| Compound | Space group | System | Functional | Remark | Result | measured |
|---|---|---|---|---|---|---|
| YPdAlSi<sub>2</sub> | I-4m2, No. 119 | - | r2SCAN meta-GGA | - | calculated density 5.447 g/cm^3; ⟨d<sub>NN</sub>⟩ 2.534 Å; unit cell dimension a 4.002 Å; length of lattice vector c 10.60 Å; mean distance between the yttrium site and the 16 closest atoms 3.189 Å | - |
| zircon-type hafnium(IV) silicate | - | -1% (100) biaxial strain | OFR2 | - | E(ε) − E(0) 4.116 meV/atom; average in-plane stress (σ<sub>xx</sub> + σ<sub>yy</sub>)/2 (tensile > 0) -5.961 GPa | - |
| InGa3Al4Sb8 | R3m | - | DFT (PBEsol) | - | lowest optical-branch frequency at the BZ center (negative for an imaginary mode) 22.61 1/cm; average lattice thermal conductivity at 300 K 13.22 W/(m K); phonon thermal conductivity perpendicular to the c-axis at 300 K 15.04 W/(m K); orientation-averaged phonon thermal conductivity at 300 K for isotopically pure material 13.38 W/(m K) | - |
| chalcopyrite lithium gallium diselenide | - | - | r2SCAN meta-GGA | - | calculated density 4.173 g/cm^3; ⟨d<sub>NN</sub>⟩ 2.447 Å; unit cell dimension a 5.872 Å; length of lattice vector c 10.83 Å; mean distance between the lithium site and the 4 closest atoms 2.546 Å | a = 5.861, c = 10.728 Å (powder X-ray diffraction); LiGaSe2 (Pna21): density 4.24 g/cm³ (single crystal, calculated from X-ray cell) |
| Mg<sub>2</sub>In<sub>3</sub>GaO<sub>8</sub> | R-3m, No. 166 | -1.2% (11-20) biaxial strain | DFT (PBEsol) | without LO-TO splitting | maximum zone-center phonon frequency (no LO-TO splitting) 621 1/cm | - |
| Sc<sub>2</sub>GaN<sub>3</sub> | Pmmn, No. 59 | - | PET-OMAD-S (machine-learned potential) | - | volume per atom 11 Å³ per atom | - |
| ZrIrGa<sub>5</sub> | P4/mmm, No. 123 | - | r2SCAN meta-GGA | - | heat of formation -0.5 eV per atom | - |
| ZrGeO<sub>4</sub> (zirconium orthogermanate) | I4<sub>1</sub>/a, No. 88 | -0.75% (001) biaxial strain | DFT-LDA | - | computed smallest direct gap 4.178 eV | - |
| MgCd<sub>4</sub>S<sub>2</sub>Se<sub>3</sub> | R3m, No. 160 | - | PET-OMat-S (machine-learned potential) | - | heat of formation -0.8 eV per atom | - |
| half-Heusler ZrPdGe | - | - | r2SCAN meta-GGA | - | electron band mass 0.71 mₑ | - |
| HfNbTa<sub>2</sub>C<sub>4</sub> | P2/m, No. 10 | - | r2SCAN meta-GGA | - | volume per atom 11 Å³ per atom | - |
| KLaTe2 | R-3m | - | PET-OMAD-S (machine-learned potential) | - | Hill-averaged shear modulus G<sub>H</sub> 10.63 GPa; Young's modulus (Voigt–Reuss–Hill average) 27.95 GPa; isotropic Poisson ratio (VRH) 0.315; isotropic aggregate V<sub>P</sub> 2.871 km s⁻¹; polycrystalline transverse sound velocity 1.493 km s⁻¹; Θ<sub>D</sub> (elastic) 148.3 K | - |
| MgPtSi | F-43m, No. 216 | - | PBEsol+SOC | - | B<sub>0</sub> 122 GPa | - |
| Rh<sub>4</sub>Sb<sub>3</sub>AsSe<sub>4</sub> | R3, No. 146 | - | optB86b-vdW | doubtful: it includes the strain energy of another functional's geometry | mixing energy relative to RhSbSe and RhAsSe in the P213 structure 16.56 meV/atom | - |
| Na<sub>2</sub>NiZnO<sub>4</sub> | P2/m, No. 10 | uniaxially strained by -1.2% along [100] | PBEsol+DMFT | - | highest long-lived on-site d-electron moment in the paramagnetic (PM) phase 0.331 μ_B; maximum equal-time d-shell moment 1.224 μ_B; quasiparticle mass renormalisation 1.312 | - |
| Ca<sub>2</sub>La<sub>4</sub>CoNi<sub>3</sub> | Cm, No. 8 | -1% (001) biaxial strain | DFT (PBEsol) | without LO-TO splitting | maximum zone-center phonon frequency (no LO-TO splitting) 175 1/cm | - |
| LuScCu<sub>2</sub>O<sub>2</sub>Te<sub>2</sub> | P4mm, No. 99 | - | SevenNet-l3i5 (machine-learned potential) | - | volume per atom 18 Å³ per atom | - |
| PtPd<sub>2</sub>In | P4/mmm, No. 123 | - | HSE06 hybrid DFT | - | C13 152.8 GPa; C33 214.9 GPa; C44 80.26 GPa; isotropic Poisson ratio (VRH) 0.365; isotropic aggregate V<sub>P</sub> 4.232 km s⁻¹; polycrystalline transverse sound velocity 1.951 km s⁻¹ | - |
| NaAg<sub>3</sub>ZrSe<sub>4</sub> | P-43m, No. 215 | - | GW (G0W0@HSE06) | - | computed E<sub>g</sub> 2.4 eV | - |
| BeCdGe<sub>2</sub>As<sub>4</sub> | I-4, No. 82 | +2% [001] uniaxial strain, lateral dimensions fixed | DFT (PBEsol) | - | lowest optical-branch frequency at the BZ center (negative for an imaginary mode) 65.56 1/cm | - |
| MoPd<sub>2</sub> | Immm, No. 71 | - | r2SCAN meta-GGA | - | heat of formation -0.1 eV per atom | - |
| H3SI | R3m | - | r²SCAN+D3(BJ) | doubtful: it relaxed to a cell whose proportions differ from the given one's by over 8% | maximum zone-centre vibrational frequency of the computational cell 2212 1/cm | - |
| RhAl4 | R-3m | - | vdW-DF2 | - | density of electronic states g(E) within roughly 0.2 eV on either side of the Fermi level 0.520 states/eV per atom | - |
| ordered MgTe<sub>0.5</sub>Se<sub>0.5</sub> | Pmc2<sub>1</sub>, No. 26 | - | r2SCAN meta-GGA | - | average lattice thermal conductivity at 300 K 11.03 W/(m K); orientation-averaged phonon thermal conductivity at 300 K for isotopically pure material 11.69 W/(m K) | - |
| YScCu<sub>2</sub>Ga<sub>2</sub> | P-3m1, No. 164 | at 6 gigapascals | r2SCAN meta-GGA | - | lowest optical-branch frequency at the BZ center (negative for an imaginary mode) 94.15 1/cm | - |
| Cu<sub>2</sub>ZnSiO<sub>4</sub> | C2/m, No. 12 | - | PET-MAD-S 1.6 (machine-learned potential) | - | B<sub>0</sub> 161 GPa | - |
| RbIBr2 | R-3m | - | PBEsol+D4 | without LO-TO splitting | maximum zone-center phonon frequency (no LO-TO splitting) 171 1/cm | - |
| ordered Sc<sub>0.5</sub>Al<sub>0.5</sub>N | R3m, No. 160 | -3% (11-20) biaxial strain | r2SCAN meta-GGA | - | E(ε) − E(0) 23.86 meV/atom; average in-plane stress (σ<sub>xx</sub> + σ<sub>yy</sub>)/2 (tensile > 0) -9.861 GPa | - |
| Gd<sub>5</sub>In | P4/mmm, No. 123 | - | r2SCAN meta-GGA | doubtful: it relaxed to a cell whose proportions differ from the given one's by over 8% | volume per atom 32 Å³ per atom | - |
| NbRh<sub>2</sub>Al | P4/mmm, No. 123 | - | DFT (PBEsol) | without LO-TO splitting | maximum zone-center phonon frequency (no LO-TO splitting) 339 1/cm | - |
| CaMg<sub>3</sub>Se<sub>4</sub> | Cm, No. 8 | uniaxially strained by -2.4% along [010] | vdW-DF3-opt1 | - | volume per atom 28 Å³ per atom | - |
| Pd<sub>2</sub>Si (dipalladium silicide) | Immm, No. 71 | - | PET-OMat-S (machine-learned potential) | - | B<sub>0</sub> 154 GPa | - |